Simulation summary

[HSE06] Cu₂BaO₃ [Cmmm]: formation enthalpy = -1.21 eV atom⁻¹
[r2SCAN] Mg₂CaSe₂S [Imm2]: formation enthalpy = -1.78 eV atom⁻¹
[PET-MAD-S 1.6 (machine-learned potential)] Cu₃Li [Pmm2]: formation enthalpy = -0.02 eV atom⁻¹
[r²SCAN+D3(BJ)] WTaSe₃S [Pm]: formation enthalpy = -0.85 eV atom⁻¹
[LDA] TaMoCuPt [Pmmm] (remark: doubtful: it includes the strain energy of another functional's geometry): formation enthalpy = -0.19 eV atom⁻¹
[LDA] Li₂CS₃ [P2₁/m] (remark: doubtful: it includes the strain energy of another functional's geometry): formation enthalpy = -0.53 eV atom⁻¹
[r2SCAN] SnLi₄SiS₆ [Cm]: formation enthalpy = -1.15 eV atom⁻¹
[rSCAN] BiLiCs₂Cl₆ [Fm-3m] (remark: doubtful: it includes the strain energy of another functional's geometry): formation enthalpy = -1.84 eV atom⁻¹
[r2SCAN] SrCo2As2 [I4/mmm]: formation enthalpy = -0.63 eV atom⁻¹
[r2SCAN] Mo₅Ti₃ [Amm2]: formation enthalpy = -0.09 eV atom⁻¹
[PET-OMat-S (machine-learned potential)] Ag₂AuTi [I4/mmm]: formation enthalpy = -0.07 eV atom⁻¹
[HSE06] nickel monosilicide (NiSi) [P4/nmm]: formation enthalpy = -0.48 eV atom⁻¹; vs experimental value: NiSi (Pnma): formation enthalpy -86.3 kJ/mol
[PBEsol] MgZn2O3 [Imm2]: formation enthalpy = -1.86 eV atom⁻¹
[PBEsol] Na₂RbP [Fm-3m]: formation enthalpy = -0.23 eV atom⁻¹
[HSE06] Cd2GeO4 [I-42m]: formation enthalpy = -1.39 eV atom⁻¹
[WC] In2NAs [Pmc21]: formation enthalpy = -0.05 eV atom⁻¹